Calculated properties

With LDA, we obtain for CsCl-type TiCu a V/N of 13.5 Å3/atom. Measurements on TiCu (P4/mmm) find a volume of 14.08 Å³/atom (diffraction).

Calculations on PbSn [I-4m2] with optB88-vdW yield a V/N of 31.6 Å3/atom.

With PBE, we obtain for MoSi2-type AlAu2 [I4/mmm] a V/N of 16.9 Å3/atom.

Calculations on zinc-blende InP with GFN1-xTB (tight binding) yield a V/N of 26.7 Å3/atom. Experimentally, it has a volume of 25.41 Å³/atom (diffraction).